DFT results

HSE06 hybrid DFT run on niobium molybdenum oxide Nb₂MoO₈ in Cmm2, #35, under uniaxial strain of -1.2% in the [010] direction finished: computed energy gap = 2.7 eV
HSE06 hybrid DFT run on titanium manganese selenide TiMn₂Se₆ in P3̄m1, #164, P = 2 GPa finished: magnetic moment per atom = 0.7 Bohr magnetons per atom
rVV10 run on C6H6S6 in P21/c, at 3 GPa (remark: doubtful) finished: reciprocal of the direction-averaged inverse hole effective mass = 3.506 mₑ
r2SCAN meta-GGA run on strontium copper oxide Sr₂Cu₃O₅ in Immm, #71, under biaxial strain of -0.75% in the (001) plane finished: volume = 12 Å³ per atom
r2SCAN meta-GGA run on silver indium sulfide in R3̄m, #166, P = 4 GPa finished: volume = 19 Å³ per atom; vs lab value: AgInS2 (R-3m) at ambient pressure: volume 19.76 Å³/atom (diffraction)
HSE06 hybrid DFT run on titanium iron sulfide Ti₃FeS₆ in R3̄, #148 finished: computed energy gap = 0.0 eV
optPBE-vdW run on Cu4Rh in I4/m finished: volume = 13 Å³ per atom
HSE06 hybrid DFT run on Cr6AlP in Pm-3 finished: Poisson's ratio (Hill) = 0.252, polycrystalline longitudinal elastic wave velocity vl = 8.378 km s⁻¹, transverse elastic wave velocity in the polycrystal = 4.822 km s⁻¹, Debye temperature (elastic) = 715.3 K
MACE-MPA-0 (machine-learned potential) run on pyrochlore Lu₂Ru₂O₇ finished: heat of formation = -2.3 eV per atom
r2SCAN meta-GGA run on intermetallic FePdPt₂Ni₄ in P4̄m2, #115 finished: ρ = 12.92 g/cm³, mean distance to the closest neighbouring atom = 2.578 Å, lattice parameter a = 3.686 Å, unit-cell parameter c = 14.89 Å, mean distance between the palladium site and the 12 closest atoms = 2.647 Å
HSE06+D3(BJ) run on C₄H₉NO₂Se in P1̄, #2, under uniaxial strain of -1% in the [010] direction (remark: doubtful) finished: average electron effective mass = 1.97 mₑ
DFT (PBEsol) run on intermetallic CrGaAl₂ in I4/mmm, #139 finished: density of states within about 0.4 eV of the Fermi energy = 0.363 states/eV per atom, largest single-site spin moment (m_max) = 1.631 μB
r2SCAN meta-GGA run on V8Ga4BC3 in R3m, +1.6% biaxial strain in the (0001) plane finished: density of states within about 0.4 eV of the Fermi energy = 0.549 states/eV per atom, elastic strain energy = 6.478 meV per atom, average of the two in-plane principal stresses (tension taken as positive) = 5.141 GPa
DFT (PBEsol) run on intermetallic Nb₄W₂AgCu in R3̄m, #166 finished: B0 = 207 GPa
MACE-MPA-0 (machine-learned potential) run on Mo2Nb2CN in P3m1 finished: B0 = 272 GPa
r2SCAN meta-GGA run on HfZr₄CN₄ in R3m, #160, under uniaxial strain of +1% in the [11̄00] direction finished: density of states within about 0.2 eV of the Fermi energy = 0.302 states/eV per atom, elastic strain energy = 1.324 meV per atom, uniaxial normal stress (compression negative) = 3.708 GPa
DFT (PBEsol) run on Ba3Tb2O5Cl2 in I4/mmm (remark: without LO-TO splitting) finished: highest-frequency Γ mode without LO–TO splitting = 643 1/cm
r2SCAN+rVV10 run on Zr₂SnS₃Se₃ in P3m1, #156 finished: ρ = 4.829 g/cm³, mean distance to the closest neighbouring atom = 2.626 Å, lattice parameter a = 3.729 Å, unit-cell parameter c = 18.11 Å, mean distance between the zirconium site and the 6 closest atoms = 2.655 Å
N12 run on calcium lanthanum platinum silicide CaLaPt₂Si₄ in Amm2, #38 finished: computed energy gap = 0.0 eV
r2SCAN+rVV10 run on titanium manganese telluride TiMnTe₄ in C2/m, #12, P = 4 GPa finished: magnetic moment per atom = 0.6 Bohr magnetons per atom
rev-vdW-DF2 run on HfSnSe2Te2 in P3m1, at 3 GPa finished: density of states within about 0.4 eV of the Fermi energy = 0.373 states/eV per atom
DFT (PBEsol) run on ordered ZnSn₀.₇₅Si₀.₂₅P₂ in C2, #5, under biaxial strain of +2.4% in the (001) plane (remark: doubtful) finished: average electron effective mass = 0.09 mₑ
HSE06 hybrid DFT run on scandium iron zinc germanide Sc₂FeZn₄Ge₂ in I4/mmm, #139, (101)-layered antiferromagnetic order finished: computed energy gap = 0.0 eV
r2SCAN meta-GGA run on ordered Y₂Si₀.₅Ge₀.₅Se in Cmmm, #65 finished: ρ = 5.185 g/cm³, mean distance to the closest neighbouring atom = 2.898 Å, lattice parameter a = 8.239 Å, cell parameter along the b axis = 11.60 Å, unit-cell parameter c = 4.117 Å, mean distance between the selenium site and the 6 closest atoms = 2.908 Å
N12-SX run on AcAuTeO₆ in P312, #149, in the AcCuTeO₆ lattice (remark: doubtful: a missing or small moment may come from starting with too little spin, or none) finished: computed energy gap = 0.0 eV
GFN1-xTB (tight binding) run on Sn2PbSi5 in Cmm2 (remark: without LO-TO splitting) finished: highest-frequency Γ mode without LO–TO splitting = 437 1/cm
PBEsol+DMFT run on La2Fe17 in R-3m, -1% biaxial strain in the (0001) plane finished: maximum dynamically screened moment of a d shell in the paramagnetic state = 1.337 μB, instantaneous d-shell moment (maximum over sites) = 2.189 μB, quasiparticle mass enhancement 1/Z = 2.768
DFT (PBEsol) run on BaSbAs₂ in C2/m, #12 finished: computed energy gap = 0.0 eV
GFN1-xTB (tight binding) run on Ti4VC2N3 in R3m finished: volume = 9 Å³ per atom
rev-vdW-DF2 run on CdClI in P2₁/m, #11, under uniaxial strain of +1.2% in the [001] direction finished: reciprocal of the direction-averaged inverse hole effective mass = 0.694 mₑ, elastic strain energy = 0.476 meV per atom, uniaxial normal stress (compression negative) = 0.414 GPa
optB88-vdW run on barium lead tungsten oxide Ba₂PbWO₆ in C2/m, #12 (remark: doubtful) finished: reciprocal of the direction-averaged inverse hole effective mass = 0.461 mₑ
r2SCAN50+SOC run on potassium lithium cadmium sulfide KLiCdS₂ in C2/m, #12 finished: computed energy gap = 5.5 eV